DFT results

compound & space group & case & theory & remark & calculated E_gap [eV] & experiment \\
\hline
rhombohedral ZnAlPS & R3m & (10-10) biaxial strain, ε_∥ = +2%, ε_⊥ = 0 & DFT-HSE06 & - & 2.89 & - \\
tetragonal NaBHfO4 & I-4 & - & DFT-PBEsol & - & 4.19 & - \\
scheelite-type CaMoO4 & - & (110)-plane biaxial strain: +2% & DFT-HSE06 & - & 4.82 & unstrained CaMoO4 (tetragonal scheelite, I41/a): band gap 4.5 eV (single crystal, optical absorption) \\
Ta4Mo & C2/m & - & DFT-HSE06 & - & 0.00 & - \\
rhombohedral Ba2AgCuAl6 & R-3m & - & DFT-PBEsol & - & 0.00 & - \\
Ba2Ca2Ag4AsP3 & Cm & - & optB88-vdW & doubtful: the gap is so narrow that the bands may be crossed or inverted & 0.08 & - \\
tetragonal GeO2 & I4/m & - & DFT (LDA) & - & 3.10 & GeO2 (amorphous): optical gap 5.6 eV (absorption edge, fused glass) \\
cubic Rb2BiIO6 & Fm-3m & - & PBE0 & doubtful: the k-points may have missed a band edge, or a crossing of bands & 3.48 & - \\